## C4H5NO3 [P212121], at 4 GPa
evGW0@r2SCAN results
computed direct gap E<sub>g</sub>,dir: 7.474 eV

## Mg2Pb3S3Se2 [Imm2], -1% biaxial strain in the (001) plane
hybrid DFT (HSE06) results
computed direct gap E<sub>g</sub>,dir: 1.029 eV
energy difference ΔE with respect to the unstrained lattice: 1.790 meV atom⁻¹
avg. in-plane stress (+ = tension): -1.145 GPa

## CSe2 [Cmce]
HISS results
computed direct gap E<sub>g</sub>,dir: 3.500 eV
hole eff. mass (directional harmonic avg.): 0.998 m_0

## ordered CdS<sub>0.125</sub>Se<sub>0.25</sub>Te<sub>0.625</sub> [Pmm2, #25]
hybrid DFT (HSE06) results
computed direct gap E<sub>g</sub>,dir: 1.185 eV

## ordered Hf<sub>0.5</sub>Zr<sub>0.5</sub>O<sub>2</sub> [Cmmm, #65], +1.5% [100]/[001] shear strain
hybrid DFT (HSE06) results
computed direct gap E<sub>g</sub>,dir: 5.331 eV
hole eff. mass (directional harmonic avg.): 1.849 m_0
energy difference ΔE with respect to the unstrained lattice: 0.989 meV atom⁻¹
shearing stress (τ): 1.676 GPa

## Tl<sub>2</sub>CdGeO<sub>4</sub> [I-4, #82]
DD-RSH-CAM results
computed direct gap E<sub>g</sub>,dir: 3.503 eV

## B-Ta<sub>2</sub>O<sub>5</sub>
r2SCAN0 results
computed direct gap E<sub>g</sub>,dir: 5.925 eV
experiment: Ta2O5 (Amm2): band gap = 4.0 eV (powder, diffuse reflectance)

## SiO<sub>2</sub> [P2<sub>1</sub>/c, #14], ε<sub>biax</sub> = -3% in the (001) plane
hybrid DFT (HSE06) results
computed direct gap E<sub>g</sub>,dir: 7.600 eV
experiment: unstrained SiO2 (P42/mnm): optical gap = 8.75 eV (single crystal, 290 K, optical absorption threshold)